Calculated properties

1. rhombohedral graphite (C) (R-3m), started as R-3m (form 1): optB88-vdW compression modulus 168 GPa [measured: C (diamond, Fd-3m): bulk modulus 435 GPa]
2. orthorhombic MnFe2Ni5 (C222, #21), +2% equibiaxial strain in (001): MACE-MPA-0 (machine-learned potential) strain energy per atom 9.740 meV atom⁻¹, average of the two in-plane principal stresses (tension taken as positive) 6.596 GPa
3. hexagonal Mg6Eu2YNi9 (P6/mmm, #191): PBE+U a 9.221 Å, cell length c 4.177 Å
4. trigonal rubidium hexafluoroplatinate(IV) (P-3m1, #164), shear strain of +1.5% between the [11-20] and [1-100] directions: PBE0@PBE calculated minimum direct band gap 5.507 eV
5. trigonal HgZnTe2 (P3m1, #156), +1% strain applied along the [0001] axis: DFT-LDA strain energy per atom 0.635 meV atom⁻¹, uniaxial tensile stress (negative in compression) 0.760 GPa
6. tetragonal LaPbAlTiO6 (P4_2/mmc, #131), -1% equibiaxial strain in (001): DFT (PBEsol) volume per atom 11 Å³/atom
7. Li2BiH5 (I4/m): DFT (PBE) calculated energy gap 0.0 eV
8. rock-salt LuS (Fm-3m): DFT (PBEsol) crystallographic density Dx 9.182 g cm⁻³, mean nearest-neighbour (NN) spacing 2.655 Å, a 5.310 Å, mean bond length between the Lu site and its 6 nearest neighbours 2.655 Å [measured: a = 5.323 Å (diffraction)]
9. YScN2 (P3m1), +2% uniaxial strain along [0001]: DFT (PBE) volume per atom 13 Å³/atom
10. monoclinic Ta6O13 (C2/m, #12), (001) plane strained biaxially by +2.4%, remaining dimensions unchanged: DFT (PBE) mean nearest-neighbour (NN) spacing 1.968 Å, shortest Ta–neighbor distance in the first coordination shell 1.822 Å, distance from tantalum to the furthest atom in its first coordination sphere 2.181 Å
11. cubic Cs4I3Br (Im-3m, #229), at 6 GPa: PW91 calculated minimum direct band gap 3.773 eV
12. tetragonal Sn2CoZnS4 (P4/mmm, #123): DFT (PBEsol) volume per atom 23 Å³/atom
13. monoclinic TaNbN2 (C2/m, #12), at 6 GPa: DFT (PBEsol) near-Fermi-level density of states (DOS, window half-width ≈ 0.2 eV) 0.321 states/eV per atom
14. orthorhombic W2MoO9 (Cmmm, #65), +2.25% equibiaxial strain in (001): HSE06@PBE calculated energy gap 1.8 eV
15. tetragonal Ga3P2As (I-4m2, #119): MACE-MPA-0 (machine-learned potential) compression modulus 78 GPa
16. silver: optB88-vdW near-Fermi-level density of states (DOS, window half-width ≈ 0.2 eV) 0.276 states/eV per atom, average Fermi velocity 14.09 10⁵ m/s
17. Ti3Nb2VN6 (Amm2), +3% biaxial strain in the (001) plane, other dimensions held: DFT (r2SCAN) near-Fermi-level density of states (DOS, window half-width ≈ 0.4 eV) 0.470 states/eV per atom, strain energy per atom 38.10 meV atom⁻¹, average of the two in-plane principal stresses (tension taken as positive) 19.70 GPa
18. orthorhombic ZrGe2SiO8 (Cmmm, #65): rigid-ion Morse (force field) volume per atom 10 Å³/atom
19. LuTe (Fm-3m), on the lattice of LaTe: DFT (PBE) near-Fermi-level density of states (DOS, window half-width ≈ 0.2 eV) 0.951 states/eV per atom, average Fermi velocity 5.790 10⁵ m/s
20. monoclinic Co3Pt2 (C2/m, #12), using the Co3Ni2 cell parameters: LDA (VWN) calculated energy gap 0.0 eV
21. monoclinic LaScTa2O8 (Cm, #8), +1% equibiaxial strain in (001): DFT (PBEsol) volume per atom 13 Å³/atom
22. hexagonal Ta2V3Si (P6_3/mmc, #194): PET-OMat-S (machine-learned potential) volume per atom 15 Å³/atom
23. orthorhombic VMo2Si6 (Fmmm, #69), +3% equibiaxial strain in (100): TPSS near-Fermi-level density of states (DOS, window half-width ≈ 0.2 eV) 0.360 states/eV per atom
24. trigonal Pb3ZrHf2O9 (P-3m1, #164): PBE0 calculated minimum direct band gap 4.429 eV
25. orthorhombic CsNiSnF7 (Cmcm, #63): DFT (r2SCAN) largest on-site spin moment 1.790 Bohr magnetons
26. orthorhombic CSi3O8 (Cmmm, #65): GW (G₀W₀@PBEsol) calculated minimum direct band gap 3.966 eV
27. rhombohedral zinc germanium nitride (R3m, #160): PET-MAD-S 1.6 (machine-learned potential) E_f -0.2 eV per atom
28. InCuSn (I4/mmm): DFT (PBE) crystallographic density Dx 7.479 g cm⁻³, mean nearest-neighbour (NN) spacing 2.845 Å, a 4.543 Å, cell length c 12.78 Å, mean bond length between the In site and its 9 nearest neighbours 3.022 Å
29. monoclinic TaVNb2O10 (Cm, #8): hybrid DFT (HSE06) (remark: doubtful: the cells may differ in a second way, such as a distortion that only some of them made, so their differences needn't come from the stated change) calculated energy gap 2.5 eV
30. La2PtSi6 (Amm2), -2.4% biaxial strain in the (001) plane: DFT (PBEsol) distance from lanthanum to the furthest atom in its first coordination sphere 3.385 Å, perpendicular strain ε⊥ along the (001) normal 1.543 %
31. tetragonal CdHgS2 (P-4m2, #115), (001) plane strained biaxially by -2.25%, remaining dimensions unchanged: GW (G₀W₀@PBE) calculated minimum direct band gap 0.790 eV
32. Ge3Si (R3m), -3% biaxial strain in the (10-10) plane: hybrid DFT (HSE06) calculated minimum direct band gap 0.703 eV